Calculated properties

## Cs2MnCl4 (cesium manganese chloride) (#139)
r²SCAN+DMFT at 600 K with no U on the anions results
photon energy at α = 5 × 10⁴ cm⁻¹ for an insulator in DMFT: 5.2 eV
fraction of incident solar energy absorbed by the 200 nm insulating layer in DMFT: 0.00 %
absorption coefficient at a wavelength of 633 nm from dynamical mean-field theory: 0.0 per μm
reflectivity at 633 nm (DMFT): 8 %
PM-state gap in the DMFT optical-response calculation: 3.9 eV

## MnVO4 (manganese vanadium oxide) (#74)
r²SCAN+DMFT at 600 K with no U on the anions results
photon energy at α = 5 × 10⁴ cm⁻¹ for an insulator in DMFT: 1.3 eV
solar-weighted absorptance of a 200 nm layer from dynamical mean-field theory: 70.5 %
absorption coefficient at a wavelength of 633 nm from dynamical mean-field theory: 11.3 per μm
reflectivity at 633 nm (DMFT): 23 %

## 2H-AgFeO2 (P63/mmc)
PBEsol+DMFT at 600 K with no U on the anions results
photon energy at α = 5 × 10⁴ cm⁻¹ for an insulator in DMFT: 1.9 eV
absorption coefficient at a wavelength of 633 nm from dynamical mean-field theory: 6.8 per μm
reflectivity at 633 nm (DMFT): 26 %
PM-state gap in the DMFT optical-response calculation: 1.0 eV
fraction of incident solar energy absorbed by the 200 nm insulating layer in DMFT: 50 %
measured: AgFeO2 (3-layer polytype, R-3m): optical gap = 1.82 eV (powder, diffuse reflectance)

## PdAs2O6 (#162)
r²SCAN+DMFT at 600 K with no U on the anions results
photon energy at α = 5 × 10⁴ cm⁻¹ for an insulator in DMFT: 1.9 eV
fraction of incident solar energy absorbed by the 200 nm insulating layer in DMFT: 32 %
absorption coefficient at a wavelength of 633 nm from dynamical mean-field theory: 5.2 per μm
reflectivity at 633 nm (DMFT): 18 %
theoretical paramagnetic-state gap in the dynamical mean-field theory calculation of optical properties: 1.7 eV

## Fe2O2(TeO3) (P21/c)
PBEsol+DMFT at 600 K with no U on the anions results
photon energy at α = 5 × 10⁴ cm⁻¹ for an insulator in DMFT: 2.9 eV
absorption coefficient at a wavelength of 633 nm from dynamical mean-field theory: 0.0 per μm
reflectivity at 633 nm (DMFT): 15 %
PM-state gap in the DMFT optical-response calculation: 2.0 eV
solar-weighted absorptance of a 200 nm layer from dynamical mean-field theory: 13.9 %

## Li2Cr3SbO8 (#186)
r²SCAN+DMFT at 600 K with no U on the anions results
photon energy at α = 5 × 10⁴ cm⁻¹ for an insulator in DMFT: 2.4 eV
fraction of incident solar energy absorbed by the 200 nm insulating layer in DMFT: 25 %
absorption coefficient at a wavelength of 633 nm from dynamical mean-field theory: 1.5 per μm
reflectivity at 633 nm (DMFT): 17 %
PM-state gap in the DMFT optical-response calculation: 1.8 eV

## K2V3O8 (P4bm)
r²SCAN+DMFT at 600 K with no U on the anions results
photon energy at α = 5 × 10⁴ cm⁻¹ for an insulator in DMFT: 2.0 eV
fraction of incident solar energy absorbed by the 200 nm insulating layer in DMFT: 39 %
absorption coefficient at a wavelength of 633 nm from dynamical mean-field theory: 5.0 per μm
reflectivity at 633 nm (DMFT): 12 %

## ilmenite-type CoMnO3
PBEsol+DMFT at 600 K with no U on the anions results
photon energy at α = 5 × 10⁴ cm⁻¹ for an insulator in DMFT: 1.7 eV
absorption coefficient at a wavelength of 5000 nm from dynamical mean-field theory: 0.0 per μm
reflectivity at 5000 nm (DMFT): 21 %
theoretical paramagnetic-state gap in the dynamical mean-field theory calculation of optical properties: 1.6 eV
fraction of incident solar energy absorbed by the 200 nm insulating layer in DMFT: 50 %